Relaxed structures from a DFT study of Ce on In's site in InP (F-43m)

They can include metastable forms and reference structures, such as a clean host or a free molecule. Learned potentials proposed many of the starting structures, and made any amorphous part.

A periodic cell (CeIn26P27, charge +1), relaxed in r2SCAN+rVV10 with forces of up to 0.18 eV/Å left:
54
Lattice="-8.8286 0 8.8286 0 8.8286 8.8286 -8.8286 8.8286 0" pbc="T T T"
In -0.033 2.858 2.845
In -5.986 8.827 2.843
In -2.998 0.055 3.029
In -5.858 2.984 2.971
In -8.796 5.835 3.04
P -4.383 4.451 4.446
P -7.349 7.366 4.442
P -10.295 10.317 4.45
In -5.802 0.055 5.833
In -8.793 3.011 5.858
In -11.769 5.895 5.889
In -5.845 5.929 5.913
In -8.829 8.836 5.904
In -11.735 11.835 5.922
In -5.902 11.767 5.872
P -7.346 4.449 7.359
P -10.303 7.356 7.355
P -4.369 7.405 7.397
P -13.207 10.317 7.362
P -7.353 10.309 7.37
P -10.25 13.31 7.407
Ce -0.34 8.371 8.497
In -5.984 2.857 8.795
In -8.827 5.909 8.829
In -11.755 8.836 8.829
In -11.801 3.013 8.864
In -14.62 5.836 8.864
In -5.88 8.863 8.855
In -8.805 11.784 8.854
In -11.877 14.635 8.888
P -16.386 10.133 10.097
P -10.298 4.449 10.311
P -13.216 7.366 10.31
P -7.354 7.373 10.303
P -10.288 10.309 10.305
P -4.405 10.328 10.322
P -13.343 13.147 10.296
P -7.339 13.263 10.321
P -10.462 16.031 10.527
In -11.744 5.928 11.812
In -5.905 5.881 11.753
In -8.803 8.863 11.777
In -11.785 11.766 11.755
P -16.192 13.149 13.146
P -13.329 10.301 13.158
P -13.254 16.157 13.234
P -10.261 7.405 13.289
P -7.335 10.328 13.252
P -10.332 13.215 13.251
In -11.845 8.91 14.641
In -17.597 14.639 14.612
P -15.962 16.038 16.032
P -10.373 10.447 16.115
P -13.238 13.217 16.155

A periodic cell (CeIn26P27, charge -1, atomic moments summing to 1.5 μB), relaxed in r2SCAN+rVV10 with forces of up to 0.23 eV/Å left:
54
Lattice="-8.8286 0 8.8286 0 8.8286 8.8286 -8.8286 8.8286 0" pbc="T T T"
In -2.941 2.948 0.014
In -5.893 2.962 2.937
In -0.018 2.952 2.947
In -2.977 0.029 2.975
In -8.841 5.855 2.99
P -4.408 4.415 4.42
P -7.357 7.366 4.409
P -10.304 10.306 4.421
In -5.853 0.029 5.851
In -8.816 2.948 5.886
In -11.772 5.891 5.885
In -5.884 5.903 5.879
In -8.828 8.837 5.885
In -11.754 11.778 5.902
P -7.351 4.429 7.347
P -10.3 7.359 7.357
P -4.416 7.364 7.354
P -13.236 10.306 7.352
P -7.356 10.308 7.357
P -10.296 13.261 7.36
In -5.885 2.95 8.807
In -14.667 5.856 8.818
In -8.83 5.887 8.827
In -2.99 5.857 8.831
In -11.773 8.837 8.828
In -5.884 8.839 8.83
In -8.827 11.787 8.829
Ce -8.809 17.529 8.852
P -10.308 4.429 10.308
P -13.245 7.365 10.301
P -7.361 7.362 10.297
P -10.301 10.309 10.299
P -4.424 10.311 10.306
P -13.268 13.223 10.294
P -7.359 13.262 10.297
P -16.092 10.422 10.393
P -10.482 16.035 10.47
In -11.775 5.903 11.775
In -5.89 5.891 11.765
In -8.829 8.839 11.772
In -14.693 8.857 11.791
In -11.774 11.788 11.769
P -10.301 7.364 13.243
P -7.353 10.309 13.232
P -16.188 13.226 13.22
P -13.245 16.188 13.241
P -13.235 10.318 13.251
P -10.302 13.22 13.27
In -8.822 5.859 14.671
In -11.779 8.85 14.707
In -14.714 11.788 14.714
P -16.014 16.04 16.008
P -10.375 10.397 16.111
P -13.215 13.22 16.186

A periodic cell (CeIn26P27, atomic moments summing to 0.9 μB), relaxed in r2SCAN+rVV10:
54
Lattice="-8.8286 0 8.8286 0 8.8286 8.8286 -8.8286 8.8286 0" pbc="T T T"
In -5.903 2.984 2.929
In -2.998 0.033 2.974
P -4.427 4.447 4.402
P -7.375 7.388 4.389
P -10.314 10.323 4.403
In -5.853 0.033 5.83
In -8.828 2.918 5.931
In -2.955 2.974 5.871
In -11.77 5.893 5.888
In -5.904 5.927 5.867
In -8.845 8.857 5.876
P -7.36 4.443 7.345
P -4.425 7.375 7.349
P -13.252 10.323 7.342
P -10.309 13.267 7.347
P -10.305 7.374 7.352
P -7.365 10.315 7.352
In -11.729 2.919 8.833
In -5.885 2.983 8.807
In -3.022 5.849 8.813
In -8.832 5.909 8.825
In -11.78 8.857 8.814
In -5.892 8.85 8.828
In -8.84 11.794 8.817
Ce -8.687 17.348 8.967
P -10.311 4.443 10.298
P -13.265 7.387 10.283
P -7.357 7.37 10.3
P -10.304 10.315 10.293
P -4.428 10.324 10.3
P -13.266 13.22 10.305
P -7.376 13.281 10.283
P -16.118 10.428 10.362
P -10.517 16.009 10.477
In -8.847 2.981 11.768
In -11.788 5.927 11.755
In -5.89 5.896 11.766
In -8.829 8.85 11.765
In -14.689 8.892 11.795
In -11.772 11.784 11.774
In -8.862 14.667 11.843
P -10.306 7.375 13.234
P -7.36 10.324 13.232
P -16.179 13.219 13.218
P -13.241 16.185 13.243
P -13.21 10.307 13.276
P -10.301 13.192 13.299
In -8.84 5.849 14.634
In -11.737 8.861 14.75
In -14.711 11.783 14.714
P -16.004 16.007 15.969
P -10.243 10.271 16.248
P -13.187 13.192 16.187
In -14.642 14.666 17.627

A periodic cell (CeIn26P27, charge +1), relaxed in r2SCAN+rVV10 with forces of up to 0.15 eV/Å left:
54
Lattice="-8.8286 0 8.8286 0 8.8286 8.8286 -8.8286 8.8286 0" pbc="T T T"
In -2.855 2.853 0.014
Ce -8.497 8.4 0.328
In -3.034 0.052 2.986
In -0.049 3.003 2.967
P -4.457 4.447 4.394
P -7.402 7.4 4.378
P -10.336 10.325 4.409
In -0.054 5.846 5.803
In -2.989 2.982 5.865
In -11.771 5.884 5.898
In -5.93 5.923 5.859
In -8.868 8.862 5.883
In -5.888 11.766 5.903
In -8.835 2.854 5.988
In -2.858 8.841 5.99
P -7.382 4.441 7.347
P -4.45 7.371 7.348
P -13.274 10.322 7.343
P -10.335 13.264 7.348
P -10.319 7.373 7.356
P -7.383 10.307 7.358
In -5.883 3.008 8.799
In -8.852 5.908 8.827
In -3.046 5.85 8.806
In -5.915 8.84 8.83
In -11.796 8.86 8.808
In -8.864 11.789 8.809
P -10.329 4.44 10.298
P -13.3 7.398 10.272
P -7.375 7.359 10.3
P -10.317 10.306 10.289
P -4.456 10.324 10.295
P -13.261 13.219 10.329
P -7.41 13.3 10.263
P -16.108 10.447 10.395
P -10.52 16.047 10.448
In -11.82 5.922 11.747
In -5.932 11.824 11.746
In -5.913 5.893 11.765
In -8.846 8.839 11.757
In -14.657 8.899 11.849
In -11.769 11.764 11.788
In -8.892 14.649 11.863
P -10.33 7.371 13.224
P -7.382 10.321 13.22
P -16.181 13.219 13.244
P -13.25 16.166 13.249
P -13.171 10.295 13.332
P -10.301 13.157 13.335
In -5.861 8.875 14.638
P -16.04 16.028 15.972
P -13.159 13.151 16.196
P -10.111 10.118 16.395
In -14.632 14.638 17.607

A periodic cell (CeIn26P27, charge +1), relaxed in r2SCAN+rVV10:
54
Lattice="-8.8286 0 8.8286 0 8.8286 8.8286 -8.8286 8.8286 0" pbc="T T T"
In -2.863 2.866 0.006
Ce -8.568 8.33 0.261
In -5.928 3.028 2.912
In -3.044 0.082 2.999
P -4.45 4.476 4.388
P -7.41 7.407 4.379
P -10.332 10.345 4.411
In -5.839 0.081 5.793
In -2.977 3.013 5.862
In -11.766 5.89 5.9
In -5.931 5.939 5.856
In -8.868 8.876 5.882
In -5.89 11.77 5.884
In -8.832 2.867 5.976
P -7.383 4.448 7.341
P -4.459 7.391 7.345
P -13.258 10.347 7.335
P -10.325 13.301 7.341
P -10.314 7.382 7.353
P -7.386 10.33 7.354
In -5.898 2.998 8.794
In -8.843 5.917 8.822
In -3.071 5.855 8.796
In -11.787 8.875 8.797
In -5.919 8.863 8.828
In -8.865 11.812 8.802
P -10.326 4.448 10.282
P -13.29 7.407 10.253
P -7.37 7.375 10.297
P -10.315 10.329 10.28
P -4.458 10.343 10.292
P -16.182 10.394 10.313
P -13.279 13.216 10.321
P -7.412 13.33 10.254
P -10.552 16.041 10.474
In -11.814 5.939 11.733
In -8.842 8.861 11.745
In -8.875 2.996 11.768
In -5.906 5.91 11.76
In -14.694 8.897 11.8
In -11.78 11.771 11.777
In -8.899 14.654 11.877
P -10.324 7.389 13.207
P -7.377 10.341 13.208
P -16.173 13.214 13.213
P -13.205 10.293 13.289
P -10.315 13.158 13.328
P -13.243 16.172 13.25
In -8.87 5.852 14.592
In -11.715 8.847 14.781
P -16.016 16.034 15.939
P -13.166 13.155 16.178
P -10.131 10.126 16.366
In -14.618 14.65 17.594

A periodic cell (CeIn26P27, atomic moments summing to 0.9 μB), relaxed in r2SCAN+rVV10 with forces of up to 0.12 eV/Å left:
54
Lattice="-8.8286 0 8.8286 0 8.8286 8.8286 -8.8286 8.8286 0" pbc="T T T"
In -5.912 2.981 2.933
In -3.001 0.051 2.977
In -8.858 5.865 3
P -4.435 4.445 4.41
P -7.378 7.389 4.401
P -10.32 10.335 4.41
In -5.864 0.052 5.84
In -8.843 2.963 5.896
In -2.954 2.986 5.885
In -11.789 5.911 5.882
In -5.906 5.93 5.876
In -8.851 8.864 5.878
P -7.376 4.454 7.344
P -4.433 7.39 7.35
P -13.256 10.335 7.349
P -10.32 7.385 7.35
P -7.378 10.326 7.354
P -10.314 13.284 7.357
In -11.777 2.961 8.829
In -5.907 2.986 8.805
In -14.669 5.857 8.812
In -8.849 5.92 8.822
In -3.025 5.871 8.822
In -11.794 8.861 8.819
In -5.905 8.863 8.826
In -8.849 11.805 8.824
Ce -8.804 17.423 8.852
P -10.327 4.451 10.294
P -13.27 7.386 10.291
P -7.376 7.385 10.296
P -10.318 10.325 10.293
P -4.437 10.333 10.299
P -16.158 10.41 10.33
P -13.289 13.239 10.298
P -7.38 13.283 10.293
P -10.51 16.036 10.479
In -8.86 2.98 11.755
In -11.797 5.927 11.765
In -5.907 5.917 11.764
In -14.73 8.886 11.767
In -8.846 8.861 11.767
In -11.792 11.799 11.763
P -10.322 7.388 13.238
P -13.258 10.326 13.24
P -7.375 10.332 13.236
P -16.201 13.235 13.206
P -13.259 16.206 13.239
P -10.323 13.227 13.272
In -8.848 5.867 14.642
In -11.791 8.882 14.71
In -14.737 11.798 14.705
P -16.011 16.025 15.981
P -10.336 10.364 16.166
P -13.225 13.223 16.174

A periodic cell (CeIn26P27, atomic moments summing to 0.9 μB), relaxed in r2SCAN+rVV10 with forces of up to 0.16 eV/Å left:
54
Lattice="-8.8286 0 8.8286 0 8.8286 8.8286 -8.8286 8.8286 0" pbc="T T T"
In -5.857 2.977 2.972
In -8.812 5.839 3.028
In -11.808 8.856 3.012
P -4.384 4.453 4.445
P -7.347 7.365 4.429
P -10.296 10.319 4.437
In -8.809 3.003 5.869
In -5.85 5.937 5.914
In -8.829 8.838 5.893
In -14.647 8.858 5.851
In -11.738 11.823 5.918
In -5.899 11.77 5.869
P -7.343 4.447 7.356
P -10.306 7.357 7.352
P -4.365 7.399 7.391
P -13.22 10.32 7.361
P -7.353 10.305 7.369
P -10.261 13.299 7.398
Ce -0.323 8.4 8.51
In -5.983 2.863 8.812
In -11.791 3.004 8.849
In -14.631 5.84 8.849
In -8.828 5.905 8.829
In -11.765 8.839 8.829
In -5.871 8.859 8.853
In -8.807 11.788 8.851
In -11.861 14.645 8.898
P -16.358 10.17 10.125
P -10.301 4.447 10.315
P -13.228 7.366 10.312
P -7.353 7.372 10.304
P -10.289 10.305 10.306
P -4.397 10.325 10.326
P -13.337 13.152 10.286
P -7.335 13.26 10.324
P -10.479 16.001 10.544
In -8.844 2.864 11.674
In -14.816 8.849 11.67
In -11.742 5.937 11.808
In -5.9 5.875 11.758
In -8.805 8.859 11.786
In -11.79 11.769 11.759
P -13.327 10.294 13.16
P -16.2 13.154 13.151
P -10.322 13.212 13.249
P -13.255 16.169 13.233
P -10.267 7.4 13.293
P -7.333 10.325 13.261
In -17.588 14.646 14.627
In -11.833 8.928 14.654
In -11.777 14.713 14.71
P -15.943 16.004 16.013
P -10.407 10.485 16.081
P -13.239 13.213 16.166

A periodic cell (CeIn26P27, charge +1), relaxed in r2SCAN+rVV10 with forces of up to 0.37 eV/Å left:
54
Lattice="-8.8286 0 8.8286 0 8.8286 8.8286 -8.8286 8.8286 0" pbc="T T T"
Ce -8.601 8.451 0.226
In -3.022 0.063 2.994
P -4.446 4.455 4.39
P -7.383 7.407 4.377
P -10.314 10.336 4.407
In -5.833 0.062 5.811
In -2.969 2.996 5.858
In -11.754 5.883 5.9
In -5.919 5.926 5.856
In -8.854 8.86 5.88
In -8.826 2.883 5.954
P -7.372 4.438 7.34
P -4.442 7.381 7.338
P -13.25 10.341 7.342
P -7.373 10.317 7.348
P -10.319 13.272 7.345
P -10.301 7.371 7.361
In -11.705 2.882 8.826
In -5.879 3.008 8.801
In -14.625 5.836 8.795
In -8.827 5.905 8.832
In -3.041 5.859 8.794
In -11.779 8.867 8.801
In -5.904 8.852 8.82
In -8.848 11.795 8.807
P -10.315 4.434 10.283
P -13.272 7.406 10.272
P -7.358 7.375 10.298
P -10.307 10.317 10.284
P -4.437 10.328 10.287
P -16.144 10.413 10.341
P -13.255 13.228 10.319
P -7.39 13.297 10.264
P -10.503 16.056 10.451
In -11.807 5.914 11.738
In -8.841 8.847 11.749
In -5.915 11.826 11.743
In -8.854 3.006 11.781
In -5.893 5.906 11.761
In -14.671 8.9 11.81
In -11.773 11.771 11.773
In -8.861 14.661 11.855
P -10.327 7.377 13.216
P -7.369 10.321 13.218
P -16.168 13.232 13.231
P -13.192 10.299 13.292
P -10.299 13.174 13.305
P -13.232 16.168 13.254
In -8.872 5.853 14.62
In -14.712 11.772 14.706
In -11.716 8.848 14.775
P -16.034 16.05 15.981
P -13.18 13.175 16.183
P -10.153 10.164 16.332

A periodic cell (CeIn26P27, charge -1, atomic moments summing to 1.6 μB), relaxed in r2SCAN+rVV10 with forces of up to 0.25 eV/Å left:
54
Lattice="-8.8286 0 8.8286 0 8.8286 8.8286 -8.8286 8.8286 0" pbc="T T T"
In -0.007 2.859 2.851
In -2.97 0.024 2.995
In -5.866 2.97 2.962
In -8.815 5.852 3.014
P -4.385 4.437 4.445
P -7.343 7.362 4.428
P -10.297 10.313 4.429
In -8.794 2.999 5.868
In -5.843 5.934 5.917
In -8.828 8.836 5.887
In -14.658 8.855 5.859
In -11.733 11.8 5.926
P -7.336 4.448 7.358
P -10.306 7.357 7.352
P -4.363 7.392 7.395
P -13.23 10.315 7.364
P -7.35 10.301 7.368
P -10.272 13.28 7.387
Ce -0.371 8.443 8.458
In -5.985 2.856 8.823
In -14.645 5.853 8.847
In -8.828 5.902 8.83
In -11.77 8.836 8.831
In -8.813 11.787 8.845
In -11.785 2.994 8.86
In -5.867 8.854 8.852
In -11.835 14.648 8.899
P -16.362 10.166 10.129
P -10.298 4.446 10.322
P -13.229 7.363 10.317
P -7.352 7.368 10.305
P -10.29 10.3 10.308
P -4.401 10.321 10.325
P -13.329 13.155 10.288
P -7.342 13.261 10.318
P -10.471 16.013 10.53
In -14.813 8.859 11.674
In -11.741 5.932 11.815
In -5.896 5.871 11.764
In -8.806 8.854 11.79
In -11.784 11.771 11.77
P -13.317 10.29 13.171
P -16.201 13.161 13.165
P -10.31 13.222 13.247
P -13.251 16.176 13.234
P -10.263 7.391 13.292
P -7.331 10.321 13.256
In -11.819 8.91 14.665
In -14.715 11.774 14.706
In -17.587 14.656 14.66
In -11.777 14.709 14.709
P -10.454 10.532 16.026
P -15.95 16.023 16.022
P -13.237 13.222 16.181

A periodic cell (CeIn26P27, atomic moments summing to 0.9 μB), relaxed in r2SCAN+rVV10 with forces of up to 0.17 eV/Å left:
54
Lattice="-8.8286 0 8.8286 0 8.8286 8.8286 -8.8286 8.8286 0" pbc="T T T"
In -2.98 0.028 3.007
In -5.861 2.975 2.971
In -8.814 5.843 3.019
P -4.389 4.447 4.442
P -7.351 7.367 4.425
P -10.296 10.316 4.434
In -5.821 0.029 5.85
In -8.815 2.997 5.868
In -5.862 5.929 5.907
In -8.829 8.838 5.894
In -11.744 11.813 5.913
In -5.899 11.771 5.874
P -7.347 4.441 7.356
P -10.304 7.357 7.355
P -4.382 7.391 7.382
P -13.222 10.317 7.363
P -7.354 10.303 7.37
P -10.268 13.283 7.39
Ce -0.279 8.432 8.54
In -5.964 2.881 8.816
In -11.791 2.995 8.847
In -14.638 5.84 8.848
In -8.829 5.902 8.83
In -11.765 8.838 8.83
In -8.81 11.785 8.849
In -5.874 8.855 8.851
In -11.848 14.657 8.875
P -16.333 10.196 10.147
P -10.302 4.441 10.313
P -13.232 7.366 10.31
P -7.354 7.369 10.305
P -10.29 10.303 10.306
P -4.401 10.323 10.324
P -13.319 13.169 10.285
P -7.339 13.257 10.321
P -10.48 16.006 10.528
In -8.841 2.878 11.69
In -14.802 8.851 11.685
In -11.75 5.929 11.8
In -5.897 5.877 11.761
In -8.808 8.855 11.786
In -11.785 11.771 11.759
P -13.316 10.296 13.17
P -16.201 13.166 13.165
P -10.32 13.219 13.248
P -13.252 16.171 13.235
P -10.275 7.392 13.282
P -7.337 10.322 13.26
In -17.61 14.652 14.637
In -11.833 8.905 14.658
In -11.775 14.715 14.713
P -15.95 15.998 16.002
P -10.416 10.47 16.072
P -13.237 13.216 16.169

A periodic cell (CeIn63P64, atomic moments summing to 0.9 μB), relaxed in r2SCAN+rVV10:
128
Lattice="-11.7714 0 11.7714 0 11.7714 11.7714 -11.7714 11.7714 0" pbc="T T T"
In -2.93 2.929 0.012
In -5.851 5.847 0.014
Ce -11.671 11.58 0.1
In -5.891 2.941 2.949
In -8.831 5.889 2.941
In -2.946 5.891 2.947
In 0 2.982 2.983
P -4.417 4.414 4.415
P -7.361 7.362 4.411
P -10.306 10.302 4.405
P -13.249 13.242 4.415
In -8.823 2.941 5.882
In -2.949 2.943 5.889
In -11.758 5.846 5.921
In -5.889 5.89 5.882
In -14.712 8.812 5.902
In -8.833 8.834 5.881
In -17.653 11.764 5.89
In -11.776 11.771 5.886
In -5.864 11.757 5.908
In -8.822 14.708 5.894
In -11.777 17.637 5.877
P -7.356 4.415 7.355
P -10.297 7.357 7.356
P -4.418 7.359 7.354
P -13.24 10.294 7.36
P -7.362 10.297 7.359
P -16.185 13.236 7.357
P -10.302 13.239 7.358
P -13.247 16.18 7.358
In -11.761 2.928 8.843
In -5.881 2.943 8.822
In -14.7 5.865 8.844
In -8.825 5.891 8.825
In -2.948 5.883 8.823
In -17.641 8.812 8.832
In -11.768 8.825 8.832
In -5.89 8.829 8.827
In -14.714 11.768 8.829
In -8.829 11.772 8.832
In -2.931 11.766 8.841
In -11.774 14.712 8.829
In -5.87 14.699 8.84
In -8.817 17.637 8.829
P -10.29 4.418 10.301
P -13.237 7.353 10.306
P -7.352 7.351 10.302
P -16.183 10.294 10.303
P -10.295 10.294 10.304
P -4.417 10.289 10.304
P -19.126 13.243 10.293
P -13.24 13.235 10.303
P -7.354 13.235 10.307
P -16.184 16.181 10.296
P -10.299 16.179 10.303
P -13.245 19.124 10.297
In -8.787 2.982 11.77
In -11.765 5.882 11.778
In -14.711 8.825 11.775
In -8.823 8.823 11.776
In -17.656 11.772 11.767
In -11.768 11.766 11.775
In -5.883 11.764 11.78
In -14.713 14.712 11.769
In -8.827 14.709 11.775
In -17.666 17.638 11.765
In -11.773 17.654 11.77
In -14.781 20.531 11.776
P -16.187 7.357 13.247
P -10.294 7.352 13.249
P -19.137 10.302 13.237
P -13.238 10.294 13.249
P -16.184 13.239 13.241
P -10.294 13.233 13.249
P -13.24 16.18 13.244
P -7.359 16.181 13.249
P -10.304 19.135 13.239
P -13.243 4.418 13.253
P -7.351 10.29 13.251
P -4.418 13.237 13.255
P -21.964 13.375 13.349
P -19.104 16.192 13.254
P -16.221 19.072 13.259
P -13.428 21.9 13.408
In -17.661 8.834 14.711
In -11.767 8.823 14.72
In -14.71 11.772 14.714
In -8.822 11.764 14.722
In -17.648 14.709 14.721
In -11.768 14.709 14.716
In -20.597 17.649 14.717
In -14.714 17.637 14.725
In -17.658 20.585 14.72
In -20.56 11.796 14.754
In -11.795 20.534 14.781
In -14.774 23.537 14.774
P -13.241 7.351 16.191
P -16.183 10.297 16.182
P -10.292 10.29 16.192
P -19.091 13.238 16.223
P -13.236 13.236 16.189
P -7.35 13.233 16.194
P -22.059 16.192 16.209
P -16.177 16.165 16.203
P -10.294 16.18 16.184
P -19.124 19.11 16.19
P -13.247 19.067 16.241
P -16.214 22.044 16.227
In -14.715 8.829 17.654
In -11.763 11.764 17.66
In -14.703 14.699 17.673
In -17.649 17.645 17.665
In -20.593 20.585 17.656
P -13.238 10.289 19.127
P -16.172 13.225 19.143
P -10.288 13.236 19.127
P -19.111 16.165 19.137
P -13.23 16.16 19.149
P -22.055 19.072 19.093
P -16.171 19.102 19.144
P -19.087 22.044 19.101
In -23.537 20.531 20.533
In -20.539 23.537 20.541
P -21.905 21.9 21.887
P -13.247 13.251 22.069
P -16.166 16.16 22.084
P -19.073 19.067 22.067
In -20.533 20.534 23.52

A periodic cell (CeIn63P64, charge +1), relaxed in r2SCAN+rVV10:
128
Lattice="-11.7714 0 11.7714 0 11.7714 11.7714 -11.7714 11.7714 0" pbc="T T T"
In -2.955 5.881 2.938
In -5.893 8.812 2.935
In -0.019 2.96 2.958
In -8.812 11.758 2.96
P -4.423 4.404 4.405
P -7.368 7.345 4.404
P -10.309 10.291 4.408
P -13.251 13.236 4.413
In -2.955 2.939 5.884
In -5.897 5.874 5.876
In -0.018 5.867 5.869
In -8.837 8.813 5.879
In -2.955 8.815 5.876
In -5.901 11.745 5.871
In -11.781 11.761 5.883
In -8.841 14.7 5.879
P -7.367 4.404 7.349
P -10.31 7.346 7.349
P -4.424 7.346 7.348
P -7.369 10.284 7.349
P -10.31 13.231 7.349
P -13.25 10.29 7.351
P -16.193 13.234 7.351
P -13.252 16.177 7.353
In -5.887 2.94 8.818
In -8.833 5.882 8.818
In -2.952 5.878 8.819
In -11.78 8.818 8.822
In -5.896 8.816 8.817
In -0.013 8.768 8.763
In -14.721 11.763 8.822
In -8.842 11.757 8.819
In -2.995 11.762 8.777
In -11.782 14.702 8.82
In -5.906 14.701 8.819
In -8.838 17.635 8.819
P -10.308 4.41 10.291
P -13.252 7.346 10.291
P -7.365 7.349 10.291
P -16.192 10.291 10.293
P -10.309 10.287 10.292
P -4.423 10.294 10.293
P -19.13 13.237 10.291
P -13.251 13.232 10.292
P -7.372 13.23 10.29
P -16.19 16.178 10.291
P -10.311 16.173 10.291
P -13.248 19.126 10.295
Ce -11.815 23.449 11.733
In -8.813 2.96 11.753
In -11.781 5.881 11.763
In -5.902 5.867 11.754
In -14.722 8.818 11.763
In -8.839 8.818 11.762
In -3.009 8.768 11.759
In -17.661 11.761 11.762
In -11.781 11.758 11.762
In -5.904 11.762 11.762
In -14.723 14.701 11.761
In -8.841 14.701 11.763
In -2.991 14.745 11.777
In -11.782 17.64 11.761
In -5.892 17.641 11.772
In -8.782 20.539 11.774
P -13.253 4.409 13.235
P -16.194 7.346 13.233
P -10.309 7.346 13.234
P -19.135 10.291 13.235
P -13.252 10.287 13.233
P -7.369 10.291 13.233
P -16.194 13.231 13.233
P -10.311 13.229 13.232
P -4.43 13.233 13.234
P -19.133 16.179 13.239
P -13.252 16.172 13.232
P -7.37 16.174 13.233
P -10.313 19.119 13.23
P -22.038 13.28 13.276
P -16.222 19.093 13.25
P -13.363 21.957 13.352
In -8.841 5.878 14.703
In -11.782 8.818 14.704
In -5.907 8.821 14.707
In -14.724 11.756 14.701
In -8.839 11.764 14.704
In -17.663 14.7 14.702
In -11.781 14.7 14.703
In -5.902 14.709 14.709
In -14.724 17.634 14.705
In -8.838 17.645 14.706
In -3.004 11.783 14.761
In -11.769 20.539 14.762
P -13.252 7.348 16.177
P -16.194 10.284 16.174
P -10.311 10.291 16.174
P -19.13 13.236 16.185
P -13.254 13.229 16.172
P -7.367 13.232 16.177
P -22.076 16.179 16.182
P -16.201 16.171 16.176
P -10.309 16.173 16.173
P -19.14 19.112 16.175
P -13.266 19.095 16.198
P -16.213 22.05 16.196
In -8.837 8.821 17.636
In -11.782 11.762 17.64
In -14.724 14.701 17.637
In -8.834 14.709 17.643
In -17.667 17.646 17.648
In -5.893 11.772 17.65
In -11.771 17.641 17.651
In -14.722 20.591 17.659
P -13.251 10.294 19.12
P -16.218 13.242 19.097
P -10.31 13.232 19.114
P -19.139 16.171 19.114
P -13.262 16.185 19.105
P -22.064 19.093 19.093
P -16.195 19.114 19.12
P -19.119 22.05 19.102
In -8.783 11.782 20.541
In -11.766 14.746 20.552
In -14.722 17.651 20.594
In -17.656 20.592 20.593
P -13.328 13.318 21.986
P -19.117 19.095 22.049
P -21.966 21.959 21.955
P -16.21 16.184 22.053

A periodic cell (CeIn63P64, atomic moments summing to 0.9 μB), relaxed in r2SCAN+rVV10:
128
Lattice="-11.7714 0 11.7714 0 11.7714 11.7714 -11.7714 11.7714 0" pbc="T T T"
In -2.954 2.95 0.007
In -5.867 5.863 0.015
Ce -11.729 11.693 0.042
In -5.886 2.936 2.949
In -2.939 5.881 2.947
In -5.883 8.825 2.942
In -8.783 11.77 2.988
In -11.766 14.744 2.988
P -4.415 4.411 4.416
P -7.36 7.357 4.412
P -10.301 10.293 4.415
P -13.247 13.237 4.418
In -8.823 2.936 5.886
In -11.757 5.862 5.905
In -5.888 5.885 5.883
In -14.709 8.812 5.898
In -8.83 8.825 5.889
In -2.94 8.821 5.885
In -17.652 11.767 5.891
In -11.773 11.765 5.888
In -5.872 11.751 5.9
In -14.717 14.71 5.888
In -8.82 14.702 5.896
In -11.777 17.644 5.887
P -7.355 4.412 7.356
P -10.294 7.351 7.364
P -4.415 7.354 7.356
P -13.239 10.289 7.363
P -7.358 10.29 7.364
P -16.182 13.238 7.361
P -10.298 13.233 7.362
P -13.245 16.176 7.361
In -11.764 2.949 8.818
In -14.703 5.871 8.84
In -8.825 5.88 8.832
In -2.946 5.878 8.825
In -17.645 8.812 8.834
In -11.766 8.82 8.835
In -5.887 8.821 8.832
In -14.712 11.763 8.831
In -8.827 11.764 8.835
In -2.956 11.762 8.815
In -17.654 14.71 8.826
In -11.771 14.707 8.831
In -5.875 14.698 8.839
In -8.818 17.637 8.831
In -11.764 20.542 8.783
P -10.292 4.406 10.305
P -13.235 7.347 10.308
P -7.354 7.35 10.303
P -16.18 10.289 10.304
P -10.295 10.291 10.307
P -4.411 10.288 10.304
P -19.124 13.238 10.296
P -13.24 13.234 10.303
P -7.352 13.232 10.307
P -16.182 16.176 10.298
P -10.296 16.176 10.303
P -13.245 19.118 10.298
In -11.764 5.875 11.779
In -14.707 8.82 11.777
In -8.823 8.819 11.777
In -17.654 11.765 11.77
In -11.767 11.764 11.775
In -5.88 11.761 11.779
In -20.555 14.744 11.777
In -14.712 14.707 11.772
In -8.825 14.704 11.777
In -17.656 17.644 11.766
In -11.771 17.648 11.772
In -14.759 20.542 11.779
In -8.777 20.542 11.764
P -10.294 7.348 13.249
P -16.179 7.351 13.249
P -19.128 10.294 13.242
P -13.235 10.291 13.248
P -7.351 10.289 13.249
P -16.181 13.233 13.245
P -10.295 13.232 13.248
P -13.24 16.176 13.247
P -7.355 16.176 13.249
P -10.299 19.122 13.244
P -13.238 4.406 13.251
P -4.412 13.236 13.252
P -19.1 16.196 13.257
P -16.207 19.087 13.257
P -21.945 13.358 13.369
P -13.384 21.923 13.385
In -11.765 8.819 14.72
In -14.708 11.764 14.716
In -8.822 11.761 14.72
In -17.647 14.703 14.723
In -11.767 14.704 14.718
In -20.594 17.649 14.72
In -14.712 17.638 14.726
In -8.828 17.65 14.715
In -17.657 20.584 14.721
In -11.778 20.542 14.765
In -14.76 23.529 14.766
P -13.24 7.35 16.189
P -16.179 10.291 16.185
P -10.293 10.289 16.192
P -19.095 13.237 16.219
P -13.236 13.232 16.191
P -7.353 13.234 16.191
P -22.057 16.196 16.214
P -16.177 16.166 16.199
P -10.294 16.176 16.188
P -19.12 19.112 16.194
P -13.243 19.083 16.224
P -16.206 22.047 16.217
In -11.764 11.761 17.663
In -14.704 14.698 17.668
In -17.648 17.641 17.666
In -20.593 20.584 17.658
P -13.239 10.288 19.131
P -16.189 13.23 19.125
P -10.29 13.235 19.131
P -19.115 16.167 19.137
P -13.237 16.18 19.13
P -22.057 19.087 19.108
P -16.175 19.109 19.139
P -19.097 22.047 19.109
In -20.548 23.529 20.554
P -21.929 21.923 21.93
P -13.314 13.308 22
P -16.185 16.18 22.078
P -19.091 19.083 22.071
